WMo3 (P2/m), +2.4% uniaxial strain along [001] by SevenNet-l3i5 (machine-learned potential) => volume 16 Å³/atom
Ru2Ni2CuAl5 intermetallic (P2/m), uniaxial strain ε = +2.4% along [001] by rev-vdW-DF2 => theoretical band gap 0.0 eV
Fe2MnNiB2 (iron manganese nickel boride) (Fmm2) by PET-OMat-S (machine-learned potential) (remark: without LO-TO splitting) => highest zone-center phonon 532 cm-1
Sr2InTaO6 (strontium indium tantalum oxide) (C2/m) by GGA-PBE => volume 14 Å³/atom [measured: volume = 13.61 Å³/atom (diffraction)]
ordered W0.5Mo0.5O3 (P4/n), biaxial ε∥ = +2.4%, (001) plane by HSE06@PBE => theoretical smallest direct gap 1.805 eV
ZrSiO4 (Imm2), with the lattice vectors of GeSiO4 by HSE06@PBE => theoretical smallest direct gap 6.084 eV
ordered Na0.5Li0.5SbF6 (R-3m) by GGA-PBE (remark: doubtful) => hole mass (harmonic mean over directions) 4.505 m_e
Ba2SnTiO6 (P4/mmm), -1% biaxial strain in the (001) plane by TPSS => theoretical smallest direct gap 2.171 eV
open-framework Si (Si24) (Cmcm), uniaxial strain ε = -3.6% along [010] by SCC-DFTB (tight binding) => electron effective mass 0.40 m_e [measured: unstrained Si (phase not stated): electron mass = 0.19 m_e (smallest effective mass)]
CuAl2 intermetallic (Fm-3m), with the lattice vectors of AuAl2 by GGA-PBEsol => density of states within about 0.2 eV of the Fermi level 0.319 states/eV per atom, mean Fermi velocity 10.89 10⁵ m/s
Li7HfO6 (lithium hafnium oxide) (R3) by GGA-PBEsol => density of states within about 0.4 eV of the Fermi level 0.393 states/eV per atom
Tl2CrMnCl6 (thallium chromium manganese chloride) (P4/mmm), [100] axis strained by -3%, remaining dimensions unchanged by GGA-PBE => mean distance to the nearest neighbour 2.658 Å, shortest distance from Tl to its first shell of neighbours 3.437 Å, longest distance from Tl to its first shell of neighbours 3.593 Å
TiTaRuCo (Pmmm), on the lattice of TiTaRuAl by LDA => density of states within about 0.2 eV of the Fermi level 1.317 states/eV per atom, mean Fermi velocity 2.681 10⁵ m/s, spin polarisation near the Fermi level -30.04 %, largest spin moment on one atom 1.132 μB
NaCrTe2 (sodium chromium telluride) (R-3m) by r²SCAN => magnetic moment 0.8 μB/atom [measured: NaCrTe2 (P-3m1): saturation moment per atom = 0.65 μB (single crystal, in a saturating field, 2 K, SQUID magnetometry)]
CoNiAl2 (P4/mmm) by revTPSS (remark: doubtful: it includes the strain energy of another functional's geometry) => formation energy -0.6 eV/atom
NaLiSO (P3m1) by GGA-PBE => hole mass (harmonic mean over directions) 1.136 m_e
GaAs (gallium arsenide) (P63mc), with the lattice vectors of InAs by RPBE (remark: doubtful) => elastic constant C44 23.31 GPa, Poisson's ratio (Hill average) -0.008, longitudinal speed of sound in a polycrystal 3.568 km/s, transverse speed of sound in a polycrystal 2.533 km/s, elastic Debye temperature 261.9 K [measured: unstrained GaAs (F-43m): Poisson's ratio = 0.24, longitudinal speed of sound = 5.2 km/s (293 K), transverse speed of sound = 3.35 km/s (300 K); unstrained GaAs (zincblende, F-43m): Debye temperature = 355 K]
Cs2LiBiBr6 (Fm-3m), +1% uniaxial strain along [111], other dimensions held by PBE+D3 (remark: doubtful) => hole mass (harmonic mean over directions) 1.190 m_e
4H-SnS2 (P63mc) by GGA-PBE (remark: doubtful) => hole mass (harmonic mean over directions) 0.563 m_e
ordered In0.75Ga0.25P (P-43m) by GGA-PBE => lattice constant a 5.844 Å, density 4.476 g/cm³, mean distance to the nearest neighbour 2.477 Å, shortest distance from In to its first shell of neighbours 2.569 Å, longest distance from In to its first shell of neighbours 2.569 Å
ordered Zr0.5Ti0.5O2 (R-3m) by r²SCAN => lattice constant a 3.529 Å, lattice constant c 16.90 Å, density 5.551 g/cm³, mean distance to the nearest neighbour 2.098 Å [measured: Zr0.5Ti0.5O2 (orthorhombic, Pbcn): density = 5.06 g/cm³]
ordered GaSe0.875S0.125 (P3m1), at 1 GPa by PBE+D3(BJ) => change in volume -2.994 %
Cd3BeS3Se (R3m) by SevenNet-0 (machine-learned potential) => volume 23 Å³/atom
D023 MnPd3 (I4/mmm), spins ferromagnetic by GGA-PBE => magnetic moment 1.2 μB/atom
SnTe (tin telluride) (P63/mmc) by PW91 => density of states within about 0.2 eV of the Fermi level 0.158 states/eV per atom, mean Fermi velocity 5.998 10⁵ m/s
YFe3Ga4O12 (C2) by r²SCAN => largest spin moment on one atom 4.170 μB
Hf3Zr2N5 (Immm) by PET-OMAD-S (machine-learned potential) => formation energy -2.0 eV/atom
KBiTi2O6 (potassium bismuth titanium oxide) (Pmm2), with the lattice vectors of KBiHf2O6 by GGA-PBE => electron effective mass 1.96 m_e
SnPtS4 (tin platinum sulfide) (P-3m1) by MACE-MPA-0+D3(BJ) (machine-learned potential) => lowest optical phonon at the zone centre (negative if imaginary) 25.44 cm⁻¹
In3AsSb2 (I-4m2) by GGA-PBEsol => lattice constant a 4.520 Å, lattice constant c 19.07 Å, density 5.652 g/cm³, mean distance to the nearest neighbour 2.743 Å, shortest distance from As to its first shell of neighbours 2.683 Å, longest distance from As to its first shell of neighbours 2.683 Å
K3As (P63/mmc) by LDA => volume 34 Å³/atom [measured: volume = 36.99 Å³/atom (diffraction)]
MgSc4CdAl2 (R-3m), -2% biaxial strain in the (10-10) plane by LDA => density of states within about 0.2 eV of the Fermi level 0.719 states/eV per atom, energy relative to the unstrained cell 8.432 meV/atom, mean in-plane stress, positive in tension -3.535 GPa